Simulation summary

Calculations on aluminum orthovanadate (space group F-43m) with SCAN+rVV10 yield a CBM effective mass of 3.31 m₀. With HSE06, we obtain for NbVNi2 (space group Imma) an E_f of -0.09 eV atom⁻¹. Calculations on Mg4CdZnO6 (space group P-3m1) (-2.4% uniaxial strain along [0001]) with HLE16 yield a theoretical direct gap Eg,dir of 3.383 eV. With PET-MAD-S 1.6 (machine-learned potential), we obtain for Cd3ZnS2Te2 (space group P3m1) an elastic tensor component C44 of 12.76 GPa, a ν (Hill average) of 0.347, a longitudinal acoustic velocity (polycrystalline average) of 3.688 km/s, an isotropic aggregate VS of 1.784 km/s and a Debye temperature (elastic) of 195.6 K. Calculations on BaSnTeO6 (space group P-6c2) (on the lattice of BaGeTeO6) with HSE06 yield a theoretical electronic band gap of 5.25 eV. Calculations on Co3Ga2B2 (space group Cmmm) with r²SCAN yield a D_calc of 8.239 g/cm³, a mean nearest-neighbour distance of 2.102 Å, a unit cell dimension a of 2.945 Å, a length of lattice vector c of 2.766 Å and an average Ga-site bond length (14 nearest neighbors) of 2.637 Å. With SevenNet-0+D3(BJ) (machine-learned potential), we obtain for Y4S3O4 (space group Amm2) a bulk elastic modulus of 102 GPa. With PET-MAD-S 1.6 (machine-learned potential), we obtain for Rb2PdAsP (space group P21/m) (+2.4% biaxial strain in the (001) plane, other dimensions held) an E_strain of 4.677 meV atom⁻¹ and a mean in-plane stress σ∥ (positive = tensile) of 0.992 GPa. With SCAN, we obtain for SrPt3Ga2 (space group P6/mmm) a volume per atom of 17.8 Å^3/atom. With mBEEF, we obtain for Sn3Pb2Si3 (space group Amm2) a density of states N(E) averaged over approximately EF ± 0.2 eV of 0.095 states/eV per atom. Calculations on Y2Mn3NiGe4 (space group C222) with PBEsol yield a mean interatomic distance between nickel and its 4 nearest neighbouring atoms of 2.376 Å. Calculations on CrRh2 (space group P63/mmc) (-1% biaxial strain in the (11-20) plane) with HSE06 yield a volume per atom of 12.6 Å^3/atom. Calculations on ZrHfSe4 (space group C2/m) with r2SCAN-L (remark: doubtful: it includes the strain energy of another functional's geometry) yield an E_f of -1.49 eV atom⁻¹. With WC, we obtain for RbKCl2 (space group R-3m) a volume per atom of 32.6 Å^3/atom. Calculations on Ca6ZrSe8 (space group Fm-3m) (+2.4% biaxial strain in the (111) plane) with HSE06 yield a theoretical direct gap Eg,dir of 2.476 eV. Calculations on TiSnTe4 (space group P3m1) with r2SCAN+rVV10 (remark: doubtful: it includes the strain energy of another functional's geometry) yield an E_f of -0.45 eV atom⁻¹. With r²SCAN, we obtain for ZnCdAlGa3O8 (space group P-1) a CBM effective mass of 0.26 m₀. With PET-OMAD-S (machine-learned potential), we obtain for tellurium(IV) oxide (space group Fdd2) a volume per atom of 15.4 Å^3/atom. Experiment gives TeO2 (P41212) a volume of 14.66 Å³/atom (diffraction). Calculations on ZnSiAsP (space group I212121) with MACE-MPA-0 (machine-learned potential) yield an E_f of -0.26 eV atom⁻¹. Calculations on Al3B2P3As2 (space group R3m) (-1.5% biaxial strain in the (0001) plane) with r²SCAN (remark: without LO-TO splitting) yield a highest Γ-point phonon frequency of 743 cm-1. With MVS, we obtain for Ga2AlTe3 (space group C2/m) a CBM effective mass of 0.32 m₀. Calculations on Ga2SbSe4 (space group I4/m) with PET-OMAD-S (machine-learned potential) yield an elastic tensor component C44 of 13.98 GPa, a ν (Hill average) of 0.172, a longitudinal acoustic velocity (polycrystalline average) of 2.985 km/s, an isotropic aggregate VS of 1.879 km/s and a Debye temperature (elastic) of 210.4 K. With r²SCAN, we obtain for GeSiC2 (space group R3m) a bulk elastic modulus of 208 GPa. With r²SCAN, we obtain for Ba4Se3Te (space group I4/mmm) (+1% uniaxial strain along [110], other dimensions held) an E_strain of 0.738 meV atom⁻¹ and an axial stress under uniaxial loading (tensile positive) of 0.608 GPa.